According to r²SCAN, Na2Au3Si in R-3m has a density of 9.79 g/cm³, an energy above competing phases of 20 meV/atom, a cohesive energy of 3.17 eV/atom and a states at Fermi level of 0.29 per eV per atom.
At the r²SCAN level, Ca5Au3 in I4/mcm shows a share of sunlight that a flat surface absorbs of 30 %, a plasmonic quality −ε1/ε2 at 633 nm of 1.06, a reflectance at 633 nm of 71 %, a transmittance of daylight through a film 10 nm thick of 44 %, a contrast of the reflectance between polarisations at 633 nm of 5 points and a ratio of the second-greatest to the greatest of the three principal plasma energies of 1.
At the r²SCAN level, LiBaP in P4/nmm shows a volume of 25 Å³ per atom.
At the GGA-PBEsol level, CsAgO in Cmcm shows a volume of 29 Å³ per atom. When CsAgO (I4/m) is measured, the volume is 27.01 Å³/atom (diffraction).
At the r²SCAN level, TcIrSi2 in Fm-3m shows a resistivity at 300 K of 6 μΩ cm.
At the GGA-PBEsol level, LiMgB in F-43m shows a volume of 15 Å³ per atom.
According to r²SCAN+rVV10, Rb2CuTaSe4 in Fddd has a net magnetic moment of 0.0 μB per atom.
At the r²SCAN+D4 level, HgICl in Pmmn shows a formation energy of -0.6 eV per atom.
At the GW (G0W0@r²SCAN) level, Mg3TaON3 in Cm (start: r²SCAN) shows a computed band gap of 2.3 eV.
According to r²SCAN, LiNi2Ga3 in Immm has a formation energy of -0.4 eV per atom.
At the a constant relaxation time in r²SCAN level, Au2BrCl in P4_2cm (temperature: 300, doping: 19) shows a Seebeck coefficient with 10¹⁹ electrons per cm³ at 300 K from the bands alone of -291 μV/K and a Seebeck coefficient with 10¹⁹ holes per cm³ at 300 K from the bands alone of 436 μV/K.
At the DD-r²SCANH with spin-orbit coupling level, CsAg3S2 in P-3m1 shows an excess of the least direct gap over the band gap by DD-r2SCANH of 0.43 eV.
According to r²SCAN+rVV10, hexagonal lanthanum chloride in P6_3/m has a density of 3.87 g/cm³, an energy above competing phases of -456 meV/atom and a cohesive energy of 4.91 eV/atom. Measurements on it find a density of 3.842 g/cm³ (hexagonal, 293 K) and a cohesive energy of 4.84 eV per atom (heats of formation).
At the r²SCAN+rVV10 level, Si7AsH7 in Pm shows a computed band gap of 1.7 eV.
According to HSE, (H3O)PbI3 in Ama2 has a computed least direct gap of 3.10 eV.
At the r²SCAN+rVV10 level, TlPt2S3 in P6_3mc shows a net magnetic moment of 0.0 μB per atom.